Relaxed structures from a DFT study of Co on Hf's site in HfZrO4 (Cmmm)

They can include metastable forms and reference structures, such as a clean host or a free molecule. Learned potentials proposed many of the starting structures, and made any amorphous part.

A periodic cell (CoHf11O48Zr12, charge +3), relaxed in DD-RSH-CAM with forces of up to 0.18 eV/Å left:
72
Lattice="6.855 -6.8707 0 -6.855 -6.8707 0 0 0 -9.7154" pbc="T T T"
O -1.308 -10.332 -9.671
O -2.168 -6.87 -9.687
O -1.313 -3.422 -9.673
O -5.71 -6.905 -8.754
O 0.296 -12.69 -8.421
O 0.26 -1.073 -8.36
Zr 0.067 -10.12 -8.122
O 3.402 -8.98 -8.107
O -3.461 -8.932 -8.123
O -0.009 -8.163 -8.098
Zr 3.403 -6.868 -8.14
O -0.002 -5.583 -8.099
O -3.465 -4.808 -8.124
O 3.396 -4.76 -8.107
Zr 0.065 -3.627 -8.124
Zr -3.246 -6.87 -7.937
O 4.831 -6.865 -6.554
O -1.295 -10.381 -6.542
O 1.327 -10.351 -6.499
Hf -3.414 -10.31 -6.49
O 2.132 -6.87 -6.494
Hf -3.413 -3.433 -6.488
O -1.296 -3.372 -6.541
O 1.328 -3.403 -6.499
O -4.756 -6.865 -6.436
O -2.056 -6.869 -6.423
Hf 0.087 -6.871 -6.424
Hf 0.001 0 -6.282
Zr -0.012 -10.297 -4.857
O -3.409 -8.97 -4.878
O 3.431 -8.983 -4.88
O 0.036 -8.207 -4.871
Zr 3.487 -6.869 -4.888
O 0.036 -5.539 -4.868
O -3.411 -4.772 -4.873
O 3.431 -4.756 -4.875
Zr -0.01 -3.454 -4.861
O 0.015 -12.431 -4.819
Zr -3.507 -6.871 -4.84
O 0.012 -1.314 -4.836
Hf 3.413 -10.306 -3.254
O -2.039 -6.87 -3.306
Hf 0.087 -6.876 -3.252
O 2.124 -6.871 -3.296
O 4.774 -6.871 -3.265
O -1.334 -3.435 -3.252
Hf 3.41 -3.428 -3.252
O 1.31 -10.353 -3.233
O -1.335 -10.307 -3.25
O -4.722 -6.876 -3.165
O 1.306 -3.38 -3.235
Hf 0.009 -0.008 -3.133
Zr -3.175 -6.869 -1.761
Zr 3.418 -6.868 -1.673
Zr -0.025 -10.347 -1.619
O 3.432 -8.99 -1.641
O -3.433 -8.932 -1.597
O -0.047 -8.197 -1.633
O -0.041 -5.546 -1.634
O -3.436 -4.808 -1.602
O 3.424 -4.748 -1.644
Zr -0.028 -3.398 -1.617
O -0.103 -12.467 -1.546
O -0.126 -1.28 -1.545
Co 6.474 -6.87 -0.235
Hf 0.019 -6.871 -0.067
O 4.697 -6.851 -0.059
Hf -3.414 -10.317 -0.014
O 1.333 -10.268 -0.025
O 2.074 -6.876 -0.031
O 1.333 -3.46 -0.022
Hf -3.415 -3.424 -0.017

A periodic cell (CoHf11O48Zr12, charge +3, net moment 4 μB), relaxed in DD-RSH-CAM with forces of up to 0.17 eV/Å left:
72
Lattice="6.855 -6.8707 0 -6.855 -6.8707 0 0 0 -9.7154" pbc="T T T"
O -1.297 -10.344 -9.681
O -2.191 -6.87 -9.694
O -1.299 -3.403 -9.683
O -5.748 -6.909 -8.755
O 0.302 -12.682 -8.34
O 0.277 -1.103 -8.306
Zr 0.074 -10.124 -8.126
O 3.4 -8.975 -8.103
O -3.453 -8.939 -8.123
O -0.012 -8.162 -8.099
Zr 3.342 -6.872 -8.089
O -0.009 -5.574 -8.099
O -3.455 -4.804 -8.124
O 3.399 -4.77 -8.104
Zr 0.076 -3.605 -8.127
Zr -3.281 -6.872 -7.944
O -1.29 -10.38 -6.549
Hf -3.407 -10.311 -6.488
O 1.338 -10.327 -6.498
O 2.116 -6.871 -6.455
O 4.814 -6.869 -6.543
Hf -3.407 -3.434 -6.487
O -1.29 -3.364 -6.548
O 1.339 -3.42 -6.494
O -4.754 -6.869 -6.435
O -2.068 -6.87 -6.439
Hf 0.064 -6.868 -6.428
Hf 6.851 -6.869 -6.302
Zr -0.007 -10.291 -4.864
O -3.401 -8.973 -4.874
O 3.452 -8.979 -4.876
O 0.01 -8.2 -4.874
Zr 3.52 -6.871 -4.865
O 0.01 -5.541 -4.871
O -3.4 -4.769 -4.873
O 3.452 -4.764 -4.875
Zr -0.007 -3.451 -4.865
O 0.01 -12.426 -4.837
Zr -3.506 -6.87 -4.85
O 0.01 -1.313 -4.839
O 1.326 -10.319 -3.253
O -2.048 -6.871 -3.301
Hf 0.062 -6.873 -3.253
O 2.11 -6.872 -3.3
Hf -3.427 -3.436 -3.253
O 1.325 -3.418 -3.252
Hf 3.428 -3.436 -3.253
O -1.323 -10.303 -3.249
Hf -6.832 -6.869 -3.154
O -4.72 -6.873 -3.19
O 4.767 -6.872 -3.22
O -1.322 -3.436 -3.248
Zr -3.204 -6.871 -1.769
Zr 3.341 -6.872 -1.674
O -0.016 -12.425 -1.597
Zr 0.004 -10.337 -1.629
O 3.429 -8.98 -1.635
O -3.435 -8.938 -1.602
O -0.042 -8.187 -1.632
O -0.04 -5.554 -1.635
O -3.436 -4.804 -1.602
O 3.428 -4.762 -1.635
Zr 0.003 -3.405 -1.627
O -0.016 -1.315 -1.595
Co 6.371 -6.869 -0.291
Hf -0.014 -6.867 -0.062
Hf -3.4 -10.318 -0.012
O 1.348 -10.262 -0.021
O 2.045 -6.871 -0.015
O 4.653 -6.87 -0.015
O 1.349 -3.477 -0.022
Hf -3.401 -3.426 -0.013

A periodic cell (CoHf11O48Zr12, charge +2, net moment 3 μB), relaxed in DD-RSH-CAM with forces of up to 0.11 eV/Å left:
72
Lattice="6.855 -6.8707 0 -6.855 -6.8707 0 0 0 -9.7154" pbc="T T T"
O -2.112 -6.857 -9.714
Hf -0.001 -6.796 -9.688
O -1.333 -3.456 -9.711
O 1.336 -3.456 -9.71
Hf -3.422 -3.441 -9.713
Hf 3.425 -3.441 -9.713
Co 0.013 -0.097 -9.666
O 0.01 -12.493 -8.241
Zr 0.003 -10.354 -8.125
O -3.44 -8.962 -8.11
O 3.441 -8.962 -8.109
O 0 -8.206 -8.115
O -0.001 -5.558 -8.061
O -3.453 -4.787 -8.111
O 3.454 -4.788 -8.111
Zr 0.001 -3.408 -8.09
O 0 -1.341 -8.12
Zr -3.306 -6.875 -8.012
Zr 3.306 -6.877 -8.015
Hf 0 -13.732 -6.573
O -1.321 -10.348 -6.494
O 1.324 -10.345 -6.492
O -4.751 -6.862 -6.5
Hf 0.001 -6.932 -6.466
O 4.751 -6.86 -6.502
Hf -3.427 -3.438 -6.471
O -1.336 -3.442 -6.474
O 1.338 -3.443 -6.474
Hf 3.43 -3.439 -6.472
O -2.098 -6.883 -6.434
O 2.098 -6.884 -6.433
Zr 0.001 -10.356 -4.859
O -3.429 -8.977 -4.856
O 3.432 -8.977 -4.856
Zr -3.516 -6.869 -4.856
Zr 3.516 -6.868 -4.857
O 0 -5.547 -4.878
O 3.439 -4.763 -4.85
Zr 0.001 -3.461 -4.865
O 0.001 -1.338 -4.894
O 0.001 -12.46 -4.845
O -0.001 -8.215 -4.838
O -3.437 -4.763 -4.85
O -2.097 -6.862 -3.276
O 2.096 -6.862 -3.277
Hf 0.001 -6.823 -3.276
Hf 0 -0.13 -3.292
Hf -3.429 -10.302 -3.241
O -1.326 -10.311 -3.218
O 1.328 -10.309 -3.218
O -4.771 -6.867 -3.201
O 4.772 -6.868 -3.201
Hf -3.424 -3.431 -3.241
O -1.326 -3.397 -3.226
O 1.329 -3.399 -3.227
Zr -3.297 -6.869 -1.694
Zr 3.298 -6.869 -1.692
Zr 0.001 -10.125 -1.623
O -3.439 -8.955 -1.601
O 3.442 -8.954 -1.601
O -0.001 -8.126 -1.622
O 0 -5.518 -1.629
O -3.451 -4.785 -1.607
O 3.452 -4.786 -1.607
Zr 0.002 -3.397 -1.596
O 0.006 -12.405 -1.547
O 0.005 -1.255 -1.498
O -1.327 -10.297 -0.026
O 1.33 -10.293 -0.027
O -4.84 -6.888 -0.004
O 2.107 -6.858 0.001
O 4.827 -6.875 -0.005

A periodic cell (CoHf11O48Zr12, charge +1, net moment 2 μB), relaxed in DD-RSH-CAM with forces of up to 0.20 eV/Å left:
72
Lattice="6.855 -6.8707 0 -6.855 -6.8707 0 0 0 -9.7154" pbc="T T T"
O -1.333 -10.303 -9.704
O 1.323 -10.306 -9.707
O -2.106 -6.872 -9.707
O 2.122 -6.872 -9.706
O -1.334 -3.441 -9.705
O 1.323 -3.438 -9.707
O -0.027 -12.558 -8.152
O -0.024 -1.186 -8.154
Zr -0.001 -10.246 -8.112
O -3.449 -8.957 -8.117
O 3.428 -8.982 -8.093
O 0.001 -8.203 -8.098
Zr 3.475 -6.872 -8.09
O 0 -5.537 -8.098
O -3.449 -4.788 -8.117
O 3.429 -4.762 -8.092
Zr -0.001 -3.488 -8.112
Zr -3.329 -6.872 -8.026
O -1.329 -10.328 -6.497
O 1.318 -10.343 -6.497
Hf 3.42 -10.31 -6.477
O -4.733 -6.873 -6.471
O -2.073 -6.872 -6.468
Hf 0.054 -6.87 -6.453
O 2.12 -6.872 -6.49
O 4.769 -6.873 -6.454
O -1.329 -3.416 -6.495
O 1.318 -3.401 -6.496
Hf 3.42 -3.434 -6.477
Hf -6.84 -6.878 -6.416
Zr -0.008 -10.322 -4.853
O -3.418 -8.975 -4.861
O 3.409 -8.989 -4.86
O 0.027 -8.201 -4.865
Zr -3.462 -6.872 -4.856
Zr 3.451 -6.872 -4.855
O 0.027 -5.543 -4.863
O -3.419 -4.769 -4.861
O 3.41 -4.755 -4.86
Zr -0.008 -3.424 -4.852
O 0.015 -12.417 -4.838
O 0.015 -1.329 -4.834
O -2.07 -6.872 -3.261
O -1.336 -10.304 -3.237
O 1.322 -10.325 -3.234
Hf 3.418 -10.311 -3.24
Hf -6.837 -6.871 -3.159
O -4.728 -6.872 -3.225
Hf 0.049 -6.874 -3.235
O 2.113 -6.872 -3.236
O 4.768 -6.872 -3.24
O -1.336 -3.441 -3.237
O 1.323 -3.42 -3.234
Hf 3.418 -3.433 -3.241
Zr -3.305 -6.872 -1.688
O -0.021 -12.43 -1.575
Zr -0.006 -10.357 -1.615
O -3.446 -8.956 -1.598
O 3.426 -8.986 -1.624
O -0.001 -8.2 -1.618
Zr 3.445 -6.872 -1.63
O -0.001 -5.544 -1.62
O -3.447 -4.789 -1.598
O 3.427 -4.758 -1.624
Zr -0.006 -3.387 -1.615
O -0.021 -1.315 -1.576
Co 6.641 -6.874 -0.087
Hf 3.424 -10.295 -0.002
O -4.891 -6.871 -0.023
Hf 0.036 -6.869 -0.034
O 4.782 -6.872 -0.021
Hf 3.424 -3.449 -0.002

A periodic cell (CoHf11O48Zr12, net moment 5 μB), relaxed in DD-RSH-CAM with forces of up to 0.13 eV/Å left:
72
Lattice="6.855 -6.8707 0 -6.855 -6.8707 0 0 0 -9.7154" pbc="T T T"
Co 0.001 -13.659 -9.653
O -1.332 -10.288 -9.712
O 1.333 -10.288 -9.712
O -2.13 -6.885 -9.711
Hf 0.001 -6.942 -9.687
O 2.132 -6.885 -9.711
O 0.001 -12.404 -8.103
Zr 0.001 -10.348 -8.098
O -3.454 -8.983 -8.095
O 3.455 -8.983 -8.095
O 0.001 -8.2 -8.072
Zr -3.49 -6.876 -8.11
Zr 3.492 -6.876 -8.11
O 0.001 -5.539 -8.124
O -3.442 -4.766 -8.101
O 3.444 -4.766 -8.101
Zr 0.001 -3.373 -8.11
O 0.001 -1.315 -8.121
O -1.333 -10.304 -6.476
O 1.335 -10.303 -6.476
O -4.76 -6.874 -6.464
O -2.112 -6.861 -6.493
O 2.114 -6.861 -6.493
O 4.762 -6.874 -6.464
Hf 0.001 -6.818 -6.495
Hf -3.426 -3.443 -6.478
O -1.324 -3.428 -6.477
O 1.326 -3.428 -6.476
Hf 3.428 -3.443 -6.478
Hf 0.001 -0.021 -6.546
O 0.001 -12.386 -4.884
Zr 0.001 -10.275 -4.872
O -3.426 -8.983 -4.858
O 3.428 -8.983 -4.858
O 0.001 -8.185 -4.878
Zr -3.403 -6.876 -4.861
Zr 3.404 -6.876 -4.861
O -3.418 -4.766 -4.852
O 3.419 -4.766 -4.852
Zr 0.001 -3.396 -4.853
O 0 -5.535 -4.839
O 0.001 -1.304 -4.85
Hf 0.001 -13.602 -3.299
Hf -3.421 -10.303 -3.237
O -1.326 -10.316 -3.245
O 1.328 -10.316 -3.244
Hf 3.422 -10.303 -3.236
O -4.779 -6.886 -3.233
O -2.107 -6.881 -3.226
Hf 0.001 -6.92 -3.248
O 2.108 -6.882 -3.226
O 4.781 -6.886 -3.234
O -1.324 -3.425 -3.216
O 1.326 -3.426 -3.216
O 0.001 -12.425 -1.599
Zr 0.001 -10.36 -1.606
O -3.44 -8.978 -1.62
O 3.441 -8.978 -1.619
O 0.001 -8.219 -1.62
Zr -3.472 -6.869 -1.603
Zr 3.474 -6.869 -1.603
O 0.001 -5.598 -1.61
O -3.434 -4.763 -1.62
O 3.435 -4.763 -1.62
Zr 0.001 -3.606 -1.613
O 0.001 -1.321 -1.547
Hf -3.42 -10.304 0
Hf 3.422 -10.304 0
O -4.861 -6.883 -0.019
O 4.863 -6.883 -0.019
O -1.327 -3.45 -0.021
O 1.328 -3.449 -0.021

A periodic cell (CoHf11O48Zr12, charge -2, net moment 3 μB), relaxed in DD-RSH-CAM with forces of up to 0.12 eV/Å left:
72
Lattice="6.855 -6.8707 0 -6.855 -6.8707 0 0 0 -9.7154" pbc="T T T"
Zr 0.001 -10.361 -8.1
O -3.436 -8.987 -8.094
O 3.437 -8.987 -8.094
O 0.001 -8.196 -8.095
Zr -3.471 -6.872 -8.121
Zr 3.473 -6.872 -8.12
O 0.001 -5.548 -8.095
O -3.436 -4.757 -8.094
O 3.438 -4.757 -8.094
Zr 0 -3.382 -8.1
O 0.001 -12.364 -8.011
O 0.001 -1.379 -8.013
O -1.338 -10.286 -6.469
O 1.339 -10.286 -6.469
O -4.746 -6.872 -6.469
O -2.098 -6.872 -6.473
Hf 0.001 -6.872 -6.49
O 2.099 -6.872 -6.473
O 4.748 -6.872 -6.47
O -1.338 -3.457 -6.469
O 1.34 -3.458 -6.469
Hf -3.427 -3.436 -6.477
Hf 3.428 -3.437 -6.477
Hf 0.001 -0.001 -6.522
O 0.001 -12.399 -4.859
Zr 0.001 -10.322 -4.857
O -3.435 -8.982 -4.858
O 3.437 -8.982 -4.858
O 0.001 -8.199 -4.858
Zr -3.402 -6.872 -4.858
Zr 3.404 -6.872 -4.858
O 0.001 -5.545 -4.858
O -3.435 -4.762 -4.858
O 3.437 -4.762 -4.858
Zr 0.001 -3.422 -4.858
O 0.001 -1.345 -4.858
O -1.338 -10.286 -3.247
O 1.34 -10.287 -3.247
O -4.747 -6.872 -3.247
O -2.097 -6.872 -3.243
Hf 0.001 -6.872 -3.226
O 2.099 -6.872 -3.243
O 4.748 -6.872 -3.247
O -1.338 -3.458 -3.247
O 1.339 -3.458 -3.247
Hf -3.426 -3.437 -3.239
Hf 3.428 -3.437 -3.239
Hf 0.001 -0.001 -3.194
O 0.001 -12.365 -1.703
O 0.001 -1.38 -1.705
Zr 0.001 -10.362 -1.617
O -3.436 -8.987 -1.622
O 3.438 -8.987 -1.622
O 0.001 -8.196 -1.621
Zr -3.471 -6.872 -1.596
Zr 3.473 -6.872 -1.596
O 0.001 -5.548 -1.621
O -3.436 -4.757 -1.622
O 3.437 -4.757 -1.622
Zr 0.001 -3.383 -1.616
O -1.337 -10.303 -0.001
O 1.338 -10.303 -0.001
O -4.713 -6.872 0
O -2.098 -6.872 0
Hf 0.001 -6.872 0
O 2.1 -6.872 0
O 4.715 -6.872 0
Hf -3.427 -3.437 0
O -1.337 -3.441 0
O 1.338 -3.441 0
Hf 3.428 -3.437 -0.001
Co 0.001 -0.001 0

A periodic cell (CoHf11O48Zr12, charge -3, net moment 4 μB), relaxed in DD-RSH-CAM:
72
Lattice="6.855 -6.8707 0 -6.855 -6.8707 0 0 0 -9.7154" pbc="T T T"
Zr 0 -10.355 -8.097
O -3.437 -8.989 -8.093
O 3.44 -8.989 -8.093
O 0 -8.188 -8.091
Zr -3.476 -6.872 -8.13
Zr 3.481 -6.872 -8.127
O 0 -5.556 -8.091
O -3.437 -4.755 -8.093
O 3.44 -4.755 -8.093
Zr 0 -3.389 -8.097
O 0 -12.302 -7.918
O 0 -1.442 -7.917
O -1.345 -10.251 -6.459
O 1.347 -10.252 -6.46
O -4.74 -6.872 -6.47
O -2.094 -6.872 -6.465
Hf 0.001 -6.872 -6.484
O 2.096 -6.872 -6.465
O 4.742 -6.872 -6.469
O -1.345 -3.493 -6.459
O 1.347 -3.492 -6.46
Hf -3.427 -3.436 -6.476
Hf 3.428 -3.437 -6.476
Hf 0.002 -0.001 -6.537
O 0.001 -12.396 -4.858
Zr 0.001 -10.335 -4.858
O -3.452 -8.982 -4.858
O 3.454 -8.982 -4.858
O 0.001 -8.198 -4.858
Zr -3.406 -6.872 -4.858
Zr 3.408 -6.872 -4.859
O 0.001 -5.546 -4.858
O -3.452 -4.762 -4.858
O 3.454 -4.762 -4.858
Zr 0.001 -3.409 -4.858
O 0.001 -1.348 -4.858
O -1.345 -10.252 -3.256
O 1.347 -10.252 -3.257
O -2.094 -6.872 -3.25
O 2.095 -6.872 -3.252
O -1.346 -3.492 -3.256
O 1.347 -3.493 -3.257
O -4.74 -6.872 -3.246
Hf 0 -6.872 -3.232
O 4.742 -6.872 -3.247
Hf -3.426 -3.437 -3.24
Hf 3.429 -3.437 -3.24
Hf 0 -0.001 -3.179
O 0.002 -12.302 -1.798
O 0.002 -1.442 -1.799
Zr 0.002 -10.356 -1.619
O -3.438 -8.989 -1.623
O 3.438 -8.989 -1.623
O 0.002 -8.188 -1.625
Zr -3.48 -6.872 -1.587
Zr 3.477 -6.872 -1.588
O 0.002 -5.556 -1.625
O -3.438 -4.755 -1.623
O 3.438 -4.755 -1.623
Zr 0.002 -3.389 -1.619
O -1.34 -10.285 -0.001
O 1.342 -10.285 0
O -4.661 -6.872 0.001
O -2.08 -6.872 -0.001
Hf 0.001 -6.872 0
O 2.083 -6.872 0
O 4.661 -6.872 -0.001
O -1.34 -3.459 -0.001
O 1.342 -3.459 0
Hf -3.427 -3.437 0
Hf 3.428 -3.436 -0.001
Co 0 0.001 -0.001

A periodic cell (CoHf11O48Zr12, charge +3, net moment 2 μB), relaxed in DD-RSH-CAM with forces of up to 0.18 eV/Å left:
72
Lattice="6.855 -6.8707 0 -6.855 -6.8707 0 0 0 -9.7154" pbc="T T T"
O -1.326 -3.448 -9.683
O 1.326 -3.446 -9.684
O -0.007 -12.506 -8.243
O 0.001 -1.35 -8.16
Zr -0.001 -10.352 -8.13
O -3.441 -8.959 -8.11
O 3.442 -8.96 -8.11
O 0.002 -8.228 -8.106
O 0.002 -5.621 -8.068
O -3.445 -4.791 -8.113
O 3.445 -4.79 -8.112
Zr 0 -3.623 -8.084
Zr -3.292 -6.877 -8.018
Zr 3.298 -6.876 -8.018
Hf 0.001 -13.58 -6.452
O -1.315 -10.354 -6.487
O 1.315 -10.356 -6.488
Hf -3.42 -10.309 -6.472
Hf 3.42 -10.31 -6.473
O -4.773 -6.874 -6.521
O 4.776 -6.876 -6.52
O -1.33 -3.439 -6.499
O 1.331 -3.438 -6.499
Hf 0.001 -6.969 -6.446
O -2.094 -6.892 -6.428
O 2.098 -6.892 -6.431
O -3.433 -8.976 -4.859
O 3.433 -8.976 -4.86
Zr -3.517 -6.872 -4.858
Zr 3.518 -6.872 -4.859
O 0.003 -5.537 -4.897
O -3.433 -4.769 -4.857
O 3.433 -4.768 -4.857
Zr 0 -3.436 -4.873
O 0.001 -1.305 -4.912
O 0.001 -12.439 -4.804
Zr 0 -10.309 -4.843
O 0.002 -8.207 -4.819
O -2.093 -6.852 -3.288
O 2.098 -6.852 -3.286
Hf 0.002 -6.775 -3.271
Hf 0.002 -0.165 -3.264
O -1.33 -10.306 -3.217
O 1.331 -10.305 -3.217
O -4.773 -6.87 -3.195
O 4.776 -6.868 -3.196
Hf -3.42 -3.435 -3.244
O -1.315 -3.39 -3.229
O 1.315 -3.388 -3.228
Hf 3.42 -3.434 -3.243
Zr -3.291 -6.868 -1.698
Zr 3.298 -6.869 -1.698
O 0.001 -12.394 -1.555
Zr 0 -10.121 -1.632
O -3.445 -8.953 -1.603
O 3.446 -8.954 -1.604
O 0.003 -8.123 -1.648
O 0.001 -5.517 -1.61
O -3.441 -4.785 -1.606
O 3.442 -4.785 -1.606
Zr -0.002 -3.39 -1.586
O -0.007 -1.239 -1.474
O -1.326 -10.295 -0.033
O 1.326 -10.299 -0.032
O -4.833 -6.872 -0.001
O -2.099 -6.872 0
Hf 0.003 -6.871 -0.001
O 2.106 -6.872 -0.001
O 4.849 -6.872 -0.001
Co 6.848 -6.87 0.001
Hf -3.428 -3.437 0
Hf 3.427 -3.437 0

A periodic cell (CoHf11O48Zr12, charge -1), relaxed in DD-RSH-CAM with forces of up to 0.11 eV/Å left:
72
Lattice="6.855 -6.8707 0 -6.855 -6.8707 0 0 0 -9.7154" pbc="T T T"
Hf 0.001 -6.872 -9.714
Co 0.001 0 -9.713
O 0.001 -12.456 -8.189
O 0.001 -1.289 -8.187
Zr 0.001 -10.377 -8.113
O -3.441 -8.984 -8.095
O 3.442 -8.983 -8.096
O 0.001 -8.21 -8.102
Zr -3.51 -6.872 -8.124
Zr 3.508 -6.872 -8.121
O 0.001 -5.536 -8.102
O -3.44 -4.761 -8.095
O 3.442 -4.76 -8.096
Zr 0.001 -3.361 -8.114
Hf 0 -13.738 -6.539
O -1.328 -10.333 -6.483
O 1.33 -10.333 -6.484
O -4.763 -6.872 -6.468
O -2.111 -6.872 -6.493
Hf 0 -6.87 -6.497
O 2.113 -6.872 -6.493
O 4.764 -6.872 -6.467
Hf -3.426 -3.436 -6.481
O -1.328 -3.411 -6.484
O 1.33 -3.411 -6.484
Hf 3.428 -3.437 -6.48
O 0.001 -12.419 -4.861
Zr 0.001 -10.334 -4.859
O -3.409 -8.983 -4.858
O 3.411 -8.983 -4.858
O 0.001 -8.204 -4.858
Zr -3.398 -6.872 -4.859
Zr 3.4 -6.872 -4.856
O 0.001 -5.541 -4.859
O -3.409 -4.762 -4.859
O 3.411 -4.762 -4.858
Zr 0.001 -3.409 -4.859
O 0.001 -1.325 -4.858
O -1.328 -10.334 -3.233
O 1.329 -10.335 -3.233
O -4.762 -6.871 -3.248
O -2.111 -6.872 -3.223
Hf 0.002 -6.873 -3.221
O 2.112 -6.872 -3.223
O 4.765 -6.871 -3.248
Hf -3.427 -3.437 -3.236
O -1.328 -3.412 -3.233
O 1.329 -3.412 -3.234
Hf 3.428 -3.437 -3.236
Hf 0.002 -0.003 -3.171
Zr 0 -10.377 -1.602
O -3.44 -8.984 -1.621
O 3.441 -8.984 -1.621
O 0.001 -8.211 -1.616
Zr -3.506 -6.873 -1.592
Zr 3.511 -6.872 -1.59
O 0.001 -5.534 -1.615
O -3.439 -4.761 -1.62
O 3.441 -4.761 -1.621
Zr 0.001 -3.37 -1.603
O 0 -12.458 -1.526
O 0 -1.288 -1.531
O -1.335 -10.293 -0.001
O 1.337 -10.293 0
O -4.85 -6.871 0
O -2.137 -6.872 0
O 2.139 -6.873 -0.001
O 4.851 -6.872 -0.001
O -1.335 -3.45 -0.001
O 1.337 -3.451 -0.001
Hf -3.427 -3.437 0
Hf 3.428 -3.436 0

A periodic cell (CoHf11O48Zr12, charge -1, net moment 4 μB), relaxed in DD-RSH-CAM with forces of up to 0.12 eV/Å left:
72
Lattice="6.855 -6.8707 0 -6.855 -6.8707 0 0 0 -9.7154" pbc="T T T"
Co 0.001 0 -9.714
O 0.001 -12.419 -8.117
Zr 0.001 -10.362 -8.105
O -3.441 -8.982 -8.097
O 3.443 -8.982 -8.097
O 0.001 -8.202 -8.099
Zr -3.489 -6.872 -8.113
Zr 3.489 -6.872 -8.112
O 0.001 -5.543 -8.099
O -3.441 -4.762 -8.097
O 3.443 -4.762 -8.097
Zr 0.001 -3.379 -8.106
O 0.001 -1.325 -8.117
O -1.331 -10.313 -6.478
O 1.333 -10.312 -6.478
O -4.758 -6.872 -6.468
O -2.109 -6.872 -6.489
Hf 0 -6.871 -6.493
O 2.11 -6.872 -6.489
O 4.759 -6.872 -6.468
Hf -3.427 -3.437 -6.478
O -1.331 -3.431 -6.478
O 1.333 -3.432 -6.478
Hf 3.428 -3.437 -6.478
Hf 0 0 -6.521
O 0.001 -12.413 -4.859
Zr 0.001 -10.323 -4.858
O -3.418 -8.982 -4.858
O 3.419 -8.982 -4.858
O 0.001 -8.2 -4.858
Zr -3.403 -6.872 -4.858
Zr 3.404 -6.872 -4.857
O 0.001 -5.544 -4.858
O -3.418 -4.762 -4.858
O 3.419 -4.763 -4.858
Zr 0.001 -3.421 -4.858
O 0.001 -1.331 -4.858
O -1.332 -10.313 -3.238
O 1.333 -10.313 -3.238
O -4.758 -6.872 -3.248
O -2.108 -6.872 -3.227
Hf 0.001 -6.872 -3.223
O 2.11 -6.872 -3.227
O 4.76 -6.872 -3.247
Hf -3.427 -3.437 -3.238
O -1.332 -3.432 -3.238
O 1.333 -3.432 -3.238
Hf 3.428 -3.437 -3.238
Hf 0.002 -0.002 -3.193
O 0 -12.42 -1.598
Zr 0.001 -10.363 -1.611
O -3.441 -8.982 -1.62
O 3.443 -8.982 -1.62
O 0.001 -8.202 -1.617
Zr -3.487 -6.872 -1.603
Zr 3.49 -6.872 -1.602
O 0.001 -5.542 -1.617
O -3.441 -4.762 -1.619
O 3.443 -4.762 -1.619
Zr 0.001 -3.382 -1.611
O 0 -1.325 -1.6
O -1.334 -10.296 -0.001
O 1.336 -10.296 -0.001
O -4.829 -6.872 0
O -2.13 -6.872 0
Hf 0.001 -6.872 0
O 2.131 -6.872 0
O 4.831 -6.872 -0.001
Hf -3.427 -3.437 -0.001
O -1.334 -3.448 0
O 1.336 -3.448 -0.001
Hf 3.428 -3.437 0

A periodic cell (CoHf11O48Zr12, charge -1, net moment 2 μB), relaxed in DD-RSH-CAM with forces of up to 0.17 eV/Å left:
72
Lattice="6.855 -6.8707 0 -6.855 -6.8707 0 0 0 -9.7154" pbc="T T T"
O -0.002 -12.454 -8.181
O 0.003 -1.29 -8.181
Zr 0 -10.36 -8.111
O -3.422 -8.987 -8.093
O 3.425 -8.986 -8.093
O 0.001 -8.212 -8.096
Zr -3.475 -6.873 -8.126
Zr 3.476 -6.872 -8.125
O 0.001 -5.532 -8.096
O -3.423 -4.758 -8.093
O 3.425 -4.757 -8.093
Zr 0.002 -3.383 -8.112
O -1.327 -10.337 -6.483
O 1.329 -10.336 -6.483
O -4.76 -6.872 -6.476
O -2.099 -6.872 -6.474
Hf 0.001 -6.872 -6.488
O 2.1 -6.872 -6.474
O 4.762 -6.872 -6.476
Hf -3.426 -3.436 -6.48
O -1.327 -3.407 -6.483
O 1.329 -3.408 -6.483
Hf 3.428 -3.437 -6.48
Hf 0.001 -0.001 -6.535
O 0.001 -12.421 -4.859
Zr 0.001 -10.333 -4.858
O -3.413 -8.983 -4.858
O 3.415 -8.983 -4.858
O 0.001 -8.208 -4.858
Zr -3.41 -6.872 -4.859
Zr 3.411 -6.872 -4.858
O 0 -5.536 -4.858
O -3.413 -4.761 -4.858
O 3.415 -4.761 -4.858
Zr 0.001 -3.41 -4.859
O 0.001 -1.323 -4.858
O -1.327 -10.336 -3.234
O 1.328 -10.337 -3.233
O -4.76 -6.872 -3.24
O -2.099 -6.872 -3.242
Hf 0.001 -6.872 -3.228
O 2.1 -6.872 -3.243
O 4.762 -6.872 -3.24
Hf -3.427 -3.437 -3.236
O -1.327 -3.408 -3.233
O 1.328 -3.407 -3.233
Hf 3.428 -3.437 -3.236
Hf 0.001 -0.002 -3.179
Zr 0 -10.36 -1.605
O -3.423 -8.987 -1.624
O 3.425 -8.987 -1.623
O 0.001 -8.212 -1.62
Zr -3.474 -6.873 -1.589
Zr 3.476 -6.871 -1.59
O 0.001 -5.532 -1.62
O -3.423 -4.758 -1.623
O 3.424 -4.757 -1.623
Zr 0.002 -3.385 -1.604
O -0.002 -12.454 -1.535
O 0.004 -1.29 -1.535
O -1.334 -10.295 0
O 1.335 -10.297 0
O -4.729 -6.875 0
O -2.095 -6.872 0
Hf 0.001 -6.872 0
O 2.098 -6.872 0
O 4.729 -6.869 0
Hf -3.427 -3.437 0
O -1.333 -3.447 -0.001
O 1.335 -3.449 0
Hf 3.428 -3.437 0
Co 0 -0.001 0
